Computed values

| crystal | space group | system | method | remark | result | experiment |
|---|---|---|---|---|---|---|
| Pb5HgS6 | No. 187 | - | GLLB-SC | - | electron effective mass m* 0.42 m0 | - |
| CSi3 | R3m | +2.4% biaxial strain in the (0001) plane | PBEsol | - | cell volume per atom 14.9 Å^3/atom | - |
| PtSSe | No. 156 | ordered P3m1 structure with 38% unlike-atom pairs | PBE+D3(BJ) | - | E − E(P3m1 order, 25% unlike pairs) 2.785 meV atom⁻¹ | - |
| Ta3NbRu4 | No. 139 | +3.6% uniaxial deformation along [001], cell otherwise fixed | PBE | - | electronic density of states near the Fermi level (within about 0.2 eV) 0.871 states/eV per atom; σ_uniaxial (tensile > 0) 11.06 GPa | - |
| Li6S2HCl | No. 5 | - | PBE | - | electron effective mass m* 0.56 m0 | - |
| Sc3AlN4 | No. 166 | - | PBE | doubtful: the gap is so narrow that the bands may be inverted | electron effective mass m* 0.28 m0 | - |
| fluorite-type NiSi2 | - | pressure: 16 GPa | GFN1-xTB (tight binding) | - | softest optical mode frequency at q = 0 (negative if unstable) 246.4 cm-1 | - |
| cubic perovskite SrRuO3 | - | pressure: 2.5 GPa | r2SCAN | - | electronic density of states near the Fermi level (within about 0.2 eV) 0.236 states/eV per atom; degree of spin polarisation around EF -63.82 %; maximum site-projected spin moment 1.493 Bohr magnetons | SrRuO3 (Pnma) at ambient pressure: ordered moment = 1.4 μB (for Ru, neutron powder diffraction) |
| TaW3S8 | No. 25 | pressure: 4 GPa | r²SCAN+D3(BJ) | - | computed energy gap 0.00 eV | - |
| GaCl2 | No. 52 | +1.5% biaxial strain parallel to (001) | PBE | - | electron effective mass m* 1.20 m0 | - |
| GeNb3C3Sn | Pm | - | PBEsol | - | density 6.265 g/cm^3; ⟨dNN⟩ 2.139 Å; unit-cell edge length a 5.858 Å; b 3.476 Å; cell parameter along the c axis 6.937 Å; interaxial angle β in the conventional cell 108.3 ° | - |
| BaNi2As2 | C2/m | - | PBEsol | - | unit-cell edge length a 12.01 Å; b 4.111 Å; cell parameter along the c axis 4.145 Å; density 6.960 g/cm^3; ⟨dNN⟩ 2.525 Å; interaxial angle β in the conventional cell 109.4 ° | - |
| SnWO5 | No. 26 | -1% uniaxial deformation along [001] | PBEsol | - | softest optical mode frequency at q = 0 (negative if unstable) 37.35 cm-1; average high-frequency dielectric constant 3.896; n_avg (long-wavelength limit, mean over directions) 1.974 | - |
| Na2InCl3 | No. 164 | - | PET-OMAD-S (machine-learned potential) | - | bulk modulus B0 24 GPa | - |
| Al5PAs4 | No. 82 | -3% biaxial strain parallel to (001) | HSE06@PBE | - | computed Eg (direct) 2.212 eV | - |
| Zr3Ta3C4Ge2 | No. 156 | - | LDA | - | cell volume per atom 16.9 Å^3/atom | - |
| Pt6CoNiSi8 | No. 8 | - | PBE | - | electronic density of states near the Fermi level (within about 0.4 eV) 0.270 states/eV per atom | - |
| Pb2HfTiO6 | No. 25 | +1.6% biaxial strain parallel to (001) | PBEsol | - | cell volume per atom 13.6 Å^3/atom | - |
| Co3GaN | Pm-3m | - | PBEsol | - | bulk modulus B0 242 GPa | - |
| Pb3HgVP4 | P-43m | at 8 GPa | PBEsol | - | cell volume per atom 23.8 Å^3/atom | - |
| Sb | No. 194 | - | PBE | - | density 6.701 g/cm^3; ⟨dNN⟩ 3.138 Å; unit-cell edge length a 4.137 Å; cell parameter along the c axis 4.071 Å; minimum distance from Sb to any other atom 3.138 Å | Sb (trigonal, R-3m): density = 6.691 g/cm³ (single crystal, 298 K) |
| PdGeAs | F-43m | - | PBE | - | softest optical mode frequency at q = 0 (negative if unstable) 120.4 cm-1 | - |
| Eu2Cu2Cd | No. 127 | - | PBE+U | - | unit-cell edge length a 7.756 Å; cell parameter along the c axis 4.236 Å | - |
| B6N5P | No. 187 | - | GFN1-xTB (tight binding) | without LO-TO splitting | highest optical phonon frequency at Γ 2009 cm-1 | - |
| TiW2 | No. 65 | +1.5% biaxial strain parallel to (001) | PBE | - | largest Ti–ligand distance in the first coordination shell 3.221 Å; strain along the (001) plane normal -1.725 % | - |
| TaNbMn2Ru4 | No. 166 | - | PBE | - | computed energy gap 0.00 eV | - |
| ZrMoN2 | No. 156 | - | PET-OMAD-S (machine-learned potential) | - | cell volume per atom 10.9 Å^3/atom | - |
| Y6InAlN8 | No. 12 | +1.5% uniaxial deformation along [100], cell otherwise fixed | PET-OMAD-S (machine-learned potential) | - | strain energy 2.887 meV atom⁻¹; σ_uniaxial (tensile > 0) 4.609 GPa | - |
| TaWSSe3 | No. 156 | - | optB88-vdW | - | cell volume per atom 21.3 Å^3/atom | - |
| TiVO4 | No. 65 | +0.8% biaxial strain parallel to (100) | PBE+U | - | maximum site-projected spin moment 0.984 Bohr magnetons | - |
| GaInAsBi | No. 156 | -1% biaxial strain parallel to (11-20) | PBEsol | - | computed energy gap 0.00 eV | - |
| HgZn3S4 | No. 156 | +3.38% shear, axes [1-100] and [11-20] | HSE06@PBE | - | computed Eg (direct) 1.674 eV | - |